Computed values

| formula | symmetry | experiment | theory | incompressibility [GPa] |
|---|---|---|---|---|
| La5Au2Bi3Sb2 | P-3m1 | - | r²SCAN+D4 | 64 |
| ScTiTa2C3N | P4/nmm | - | r²SCAN | 283 |
| L12 Ni3Pd | #221 | - | r²SCAN | 190 |
| gallium(III) selenate (Ga2(SeO4)3) | #148 | - | r²SCAN+rVV10 | 60 |
| LiNbO3-type magnesium titanium trioxide | #161 | MgTiO3 (R-3): bulk modulus = 161 GPa (single crystal, high-pressure single-crystal X-ray diffraction) | r²SCAN+U | 178 |
| BaCr10O15 | #64 | - | r²SCAN+U | 174 |
| RbKHfO2(O2) | P21/c | - | r²SCAN | 43 |
| Ba7Cu2Bi | #36 | - | r²SCAN+rVV10 | 16 |
| Hf3CN | R3m | - | r²SCAN | 195 |
| Zr4TiGe3 | I4/mcm | - | r²SCAN | 131 |
| K11Zr26N39 | #2 | - | r²SCAN | 123 |
| HfTi2C3 | #164 | - | r²SCAN | 253 |
| RbI | Cmcm | RbI (NaCl structure, Fm-3m): bulk modulus = 10.49 GPa (ultrasonic) | r²SCAN+rVV10 | 14 |
| LaBi8Fe7(BO3)16 | #2 | - | r²SCAN+U | 140 |
| Na3AsSe3 | #198 | - | r²SCAN+rVV10 | 23 |
| Cd2Ti4N3 | #164 | - | r²SCAN | 154 |
| MgAlTe2I | #122 | - | r²SCAN+rVV10 | 27 |
| Sc11W5O32 | #3 | - | r²SCAN+U | 184 |
| Ac12Mg8Ir5 | #216 | - | GGA-PBEsol | 45 |
| Mg17Ni18RhO36 | #2 | - | r²SCAN+U | 190 |
| La3Pd2 | #12 | - | r²SCAN | 47 |
| CsTa2WTe2S4 | Amm2 | - | r²SCAN | 33 |
| CePt3 | #221 | - | r²SCAN | 188 |
| W2Mo2C3 | #31 | - | r²SCAN | 346 |